Computed values

* Sc<sub>2</sub>PtPdGa<sub>2</sub> (P-6m2, No. 187): r2SCAN meta-GGA mass density 8.601 g/cc, mean NN distance 2.674 angstrom, lattice parameter a 4.386 angstrom, unit-cell edge length c 6.151 angstrom, average distance from the Sc site to its 14 nearest neighbors 2.979 angstrom
* Ba<sub>2</sub>FeTaO<sub>6</sub> (P4/mmm, No. 123): PET-OMat-S (machine-learned potential) (remark: not the ground state) volume per atom 13.9 Å^3/atom
* CdHg3MgTe5 (R3m), at 1.5 GPa: r2SCAN meta-GGA volume per atom 33.9 Å^3/atom
* Ga<sub>2</sub>P<sub>2</sub>SnO<sub>8</sub> (P-3, No. 147), at the lattice parameters of In<sub>2</sub>P<sub>2</sub>SnO<sub>8</sub>: r²SCAN+rVV10 computed bandgap 4.09 eV
* Co3NiGe4 (C2/m): HSE06 hybrid DFT heat of formation -0.02 eV atom⁻¹
* Sc<sub>2</sub>TiPd (P4/mmm, No. 123): MS2 volume per atom 19.1 Å^3/atom
* ordered CsAl<sub>0.5</sub>Ga<sub>0.5</sub>C<sub>2</sub>O<sub>6</sub> (P-1, No. 2): evGW0@r²SCAN computed bandgap 7.25 eV
* β-SrSi<sub>2</sub> (I4<sub>1</sub>/amd, No. 141): DFT-LDA (remark: doubtful: it includes the strain energy of another functional's geometry) heat of formation -0.44 eV atom⁻¹; vs experiment: formation enthalpy -120.9 kJ/mol (298 K, Knudsen effusion mass spectrometry and weight loss)
* Ba<sub>2</sub>CaCu<sub>2</sub>Tl<sub>2</sub>O<sub>8</sub> (I4/mmm, No. 139), at 8 GPa: PBEsol+DMFT largest long-lived d-shell local moment in the paramagnetic state 0.109 Bohr magnetons, largest instantaneous d-shell moment m<sub>inst</sub> 0.716 Bohr magnetons, QP mass enhancement 1.354
* MoReS2Te2 (Cm), +3.6% shear strain between [001] and [010]: r²SCAN+D3(BJ) electronic DOS in a window of about ±0.4 eV centered on the Fermi energy 0.236 states/eV per atom, energy relative to the unstrained structure 5.673 meV/atom, τ<sub>shear</sub> 2.336 GPa
* Ba<sub>6</sub>CdAu (I4/mmm, No. 139): r²SCAN+rVV10 computed bandgap 0.00 eV
* V<sub>2</sub>Ti<sub>3</sub>Si<sub>4</sub> (P2<sub>1</sub>/c, No. 14): PET-OMAD-S (machine-learned potential) (remark: without LO-TO splitting) highest phonon wavenumber at q = 0 (without LO–TO splitting) 499 1/cm
* SrNiP<sub>6</sub> (C2/m, No. 12): r2SCAN meta-GGA heat of formation -0.42 eV atom⁻¹
* MnPd<sub>4</sub> (P-1, No. 2), uniaxial [010] strain of +1%: SCAN+rVV10 electronic DOS in a window of about ±0.4 eV centered on the Fermi energy 0.989 states/eV per atom, largest local spin magnetic moment μ<sub>spin</sub> 4.183 Bohr magnetons
* Pt5SnSb (P4/mmm): HSE06 hybrid DFT (remark: doubtful: it includes the strain energy of another functional's geometry) heat of formation -0.50 eV atom⁻¹
* ordered Cd<sub>0.8</sub>Zn<sub>0.2</sub>S<sub>0.2</sub>Te<sub>0.8</sub> (Cm, No. 8): PET-OMAD-S (machine-learned potential) incompressibility 44 GPa
* Pt<sub>2</sub>Zr<sub>2</sub>O (P4/mmm, No. 123): SevenNet-0 (machine-learned potential) isotropic shear modulus μ (Hill approximation) 107.3 GPa, polycrystalline Young's modulus (Hill) 286.0 GPa, elastic stiffness constant C<sub>11</sub> 429.2 GPa, elastic stiffness constant C<sub>12</sub> 245.4 GPa, elastic stiffness constant C<sub>13</sub> 118.8 GPa, elastic stiffness constant C<sub>33</sub> 778.5 GPa
* Al2Ti2O7 (C2/c): mBEEF (remark: doubtful: it includes the strain energy of another functional's geometry) heat of formation -3.30 eV atom⁻¹
* Sc<sub>2</sub>InSe (R3m, No. 160): mBEEF electronic DOS in a window of about ±0.2 eV centered on the Fermi energy 0.637 states/eV per atom, average band velocity magnitude at E<sub>F</sub> 3.415 10⁵ m/s
* SnZrMoSe<sub>6</sub> (P3m1, No. 156): rVV10 volume per atom 24.7 Å^3/atom
* Pt₂AuTe₆ (P3̄1m): PET-OMat-S (machine-learned potential) heat of formation -0.31 eV atom⁻¹
* HfTi<sub>2</sub>Cr<sub>2</sub>N<sub>5</sub> (R3m, No. 160): r2SCAN meta-GGA net magnetic moment μ 0.52 μ_B/atom
* HfNb<sub>4</sub>N<sub>5</sub> (C2/m, No. 12): PET-OMat-S (machine-learned potential) heat of formation -1.14 eV atom⁻¹
* Rb<sub>3</sub>RuH<sub>6</sub> (Fm-3m, No. 225), at 3 GPa: DFT (PBEsol) largest local spin magnetic moment μ<sub>spin</sub> 0.906 Bohr magnetons
* Nb<sub>2</sub>VCr<sub>2</sub>N<sub>5</sub> (R3m, No. 160): DFT (PBEsol) net magnetic moment μ 0.33 μ_B/atom
* AgCu<sub>7</sub>O<sub>4</sub> (C2/m, No. 12): AM05 m<sub>h</sub>* (harmonic average over directions) 0.713 mₑ
* ordered In<sub>0.5</sub>Al<sub>0.5</sub>BP<sub>2</sub> (I-42m, No. 121): DFT (PBEsol) elastic stiffness constant C<sub>13</sub> 72.26 GPa, elastic stiffness constant C<sub>33</sub> 221.1 GPa, elastic stiffness constant C<sub>44</sub> 78.78 GPa, Poisson's ratio (Voigt–Reuss–Hill average) 0.247, H<sub>V</sub> (empirical estimate) 9.894 GPa, speed of sound (longitudinal, polycrystalline) 7.364 km/s
* AlCo<sub>2</sub>Cu<sub>5</sub> (C2/m, No. 12): EAM (force field) frequency of the lowest Γ-point optical mode (negative values denote imaginary frequencies) 99.31 1/cm
* La4SbP2S (P2/m): DFT-LDA electronic DOS in a window of about ±0.2 eV centered on the Fermi energy 0.281 states/eV per atom
* ordered Mg<sub>0.25</sub>Cd<sub>0.5</sub>Hg<sub>0.25</sub>S (P3m1, No. 156): r2SCAN meta-GGA m<sub>h</sub>* (harmonic average over directions) 0.404 mₑ, isotropic shear modulus μ (Hill approximation) 17.01 GPa, polycrystalline Young's modulus (Hill) 46.62 GPa, elastic stiffness constant C<sub>11</sub> 83.77 GPa, elastic stiffness constant C<sub>12</sub> 51.23 GPa
* Ni<sub>2</sub>AuIn<sub>2</sub> (P3m1, No. 156), at 16 GPa: r²SCAN+SOC volume per atom 15.2 Å^3/atom
* rock-salt TlCl (Fm-3m, No. 225): DFT (PBEsol) mean electronic dielectric constant ε<sub>∞</sub> 4.661, isotropically averaged refractive index n(λ → ∞) 2.159, optical birefringence (extraordinary minus ordinary) 0.000; vs experiment: TlCl (Pm-3m): electronic permittivity 5.1 (table mostly at 300 K); TlCl (cubic, Pm-3m): refractive index 2.247 (at 589 nm)